DFT results

S4Te2Ti2V [P3m1, trigonal] / rev-vdW-DF2 / total magnetic moment per atom 0.1 μB/atom
La5SeP4 [R-3m] / HSE06 / calculated E_gap 0.0 eV
Y3C2 [R-3m], at 1.5 GPa / mBEEF / calculated E_gap 0.0 eV
FeLa2Rh4Sb3 [P-4m2, tetragonal], with the lattice vectors of La2Rh4FeAs3 / PBEsol+DMFT / calculated E_gap 0.0 eV
Na2O [I41/amd, tetragonal] / r²SCAN / atomic volume 15 Å^3/atom [measured: Na2O (Fm-3m): volume 14.25 Å³/atom (diffraction)]
RbCuF6 [R-3] / HSE06 / shear modulus (VRH average) 5.18 GPa / VRH-averaged elastic modulus E 13.56 GPa / elastic constant C11 18.50 GPa / elastic constant C12 6.63 GPa / elastic constant C13 6.49 GPa / elastic constant C33 32.94 GPa
CoCuIrTa [F-43m, cubic] / vdW-DF-cx / near-Fermi-level density of states (DOS, window half-width ≈ 0.2 eV) 0.373 states/eV per atom / mean carrier speed at the Fermi energy 3.245 10⁵ m/s
MnS2 [P63mc, hexagonal], (0001) in-plane biaxial strain of -2.4% / r2SCAN+rVV10 (remark: doubtful) / strain energy per atom 11.05 meV atom⁻¹
D022 NbPd3 [I4/mmm] / PBEsol / near-Fermi-level density of states (DOS, window half-width ≈ 0.2 eV) 0.467 states/eV per atom / mean carrier speed at the Fermi energy 4.585 10⁵ m/s
Al2FeInRh4 [P4/mmm, tetragonal] / LDA (remark: not the ground state) / total magnetic moment per atom 0.5 μB/atom
87R-SiC [R3m], +2.4% biaxial strain in the (11-20) plane, other dimensions held / PBEsol / calculated minimum direct band gap 2.885 eV [measured: unstrained SiC (cubic, F-43m): smallest direct gap 6.0 eV (300 K)]
C16H10HgN4O2 [P-1, triclinic], 3 GPa / r2SCAN+D3(BJ) / hole eff. mass (directional harmonic avg.) 1.322 m_0
CaZn [Cmcm] / LDA / calculated E_gap 0.0 eV
ZrTi3Co2Ni2Ge4 [Pm], at 3 GPa / HSE06 / near-Fermi-level density of states (DOS, window half-width ≈ 0.4 eV) 0.440 states/eV per atom
NaBiS2 [R3m], R3m order with 55% unlike pairs / r²SCAN / heat of formation -0.8 eV per atom
beta1-AlCu3 [Fm-3m, cubic], under uniaxial strain of +0.5% in the [111] direction / EAM (force field) / atomic volume 11 Å^3/atom
Sr2AuPd3Ga4 [P-4m2] / PBEsol / atomic volume 20 Å^3/atom
S7SeSn3Ti [R3m, rhombohedral], under uniaxial strain of +1% in the [0001] direction / WC / calculated minimum direct band gap 0.485 eV
Be4CdSSe4 [R3m, rhombohedral] / PET-OMat-S (machine-learned potential) / atomic volume 19 Å^3/atom
Ba4Cu4SSe4Te [P-1, triclinic] / PBEsol0 / calculated minimum direct band gap 2.384 eV
C5H8BrIN2OS [P-1, triclinic] / r2SCAN+D3(BJ) / a-axis length 7.704 Å / b lattice parameter 8.652 Å / lattice constant c 9.270 Å / density 2.366 g cm⁻³ / avg. NN distance rNN 1.310 Å [measured: a = 7.786, b = 8.719, c = 9.403 Å (single crystal, 293 K, single-crystal X-ray diffraction, on the paper's own axes)]
Fe2Ru9Zn [P4/mmm, tetragonal] / PBEsol / atomic volume 13 Å^3/atom
δ-NW [P-6m2, hexagonal], under uniaxial strain of +1.5% in the [0001] direction / PBEsol / atomic volume 10 Å^3/atom [measured: unstrained NW (P-6m2): volume 10.23 Å³/atom (diffraction)]
B2Ir3Pu [P6/mmm, hexagonal], (0001) in-plane biaxial strain of +0.8% / r²SCAN / near-Fermi-level density of states (DOS, window half-width ≈ 0.2 eV) 0.371 states/eV per atom / spin polarisation near the Fermi level 61.26 % / highest spin moment of any atom 4.941 Bohr magnetons / strain energy per atom 2.629 meV atom⁻¹ / ⟨σ∥⟩ (tension positive) 3.894 GPa
Ti4SnSiC2 [P-6m2] / r²SCAN / near-Fermi-level density of states (DOS, window half-width ≈ 0.2 eV) 0.395 states/eV per atom
CaCd2S3 [C2/m, monoclinic], with the lattice vectors of CaMg2S3 / PET-OMat-S (machine-learned potential) / shear modulus (VRH average) 39.06 GPa / VRH-averaged elastic modulus E 103.6 GPa / Poisson's ratio from the Hill-averaged bulk and shear moduli 0.326 / polycrystalline longitudinal sound velocity 5.450 km s⁻¹ / isotropic aggregate VS 2.771 km s⁻¹ / Debye characteristic temperature from elastic data 342.6 K
Ag3Ni [I4/mmm, tetragonal] / rMS-RPBEl / atomic volume 15 Å^3/atom
Ge2MoZr2 [P4/mbm, tetragonal] / SG4 / near-Fermi-level density of states (DOS, window half-width ≈ 0.2 eV) 0.330 states/eV per atom
CrO6Pb2W [Fm-3m, cubic], under uniaxial strain of +1.6% in the [110] direction / PBEsol / near-Fermi-level density of states (DOS, window half-width ≈ 0.2 eV) 0.198 states/eV per atom / spin polarisation near the Fermi level -93.44 % / highest spin moment of any atom 2.306 Bohr magnetons / strain energy per atom 1.496 meV atom⁻¹ / applied uniaxial stress (σ > 0 for tension) 2.762 GPa
Co3Ni [P63/mmc, hexagonal], 8 GPa / MS0 / near-Fermi-level density of states (DOS, window half-width ≈ 0.2 eV) 0.497 states/eV per atom / spin polarisation near the Fermi level -42.44 % / highest spin moment of any atom 1.804 Bohr magnetons
BrCl5Cs2Ru [I4mm, tetragonal], under uniaxial strain of +1.5% in the [100] direction / PBEsol / near-Fermi-level density of states (DOS, window half-width ≈ 0.2 eV) 0.736 states/eV per atom / spin polarisation near the Fermi level -99.99 % / highest spin moment of any atom 1.217 Bohr magnetons / strain energy per atom 0.349 meV atom⁻¹ / applied uniaxial stress (σ > 0 for tension) 0.234 GPa
SnGe3Si6 [Imm2] / PBEsol / shear modulus (VRH average) 49.20 GPa / VRH-averaged elastic modulus E 122.3 GPa / Poisson's ratio from the Hill-averaged bulk and shear moduli 0.243 / empirical Vickers hardness estimate 7.430 GPa / polycrystalline longitudinal sound velocity 6.164 km s⁻¹ / isotropic aggregate VS 3.593 km s⁻¹